Na3SbS4 [I-43m]
functional: PBE
volume per atom: 23.8 Å³ per atom
experiment: Na3SbS4 (P-421c): volume = 23.39 Å³/atom (diffraction)

rock-salt ScN, start: HSE06
functional: derived from G0W0@HSE06
G₀W₀ quasiparticle gap opening relative to HSE06: 0.46 eV

Al4SiC4 [P63mc]
functional: PBE
bulk modulus B0: 153 GPa
experiment: bulk modulus = 182 GPa (powder, 295 K, energy-dispersive synchrotron X-ray diffraction to 6 GPa)

NaTlTe2 [I-42d]
functional: PBE
volume per atom: 41.5 Å³ per atom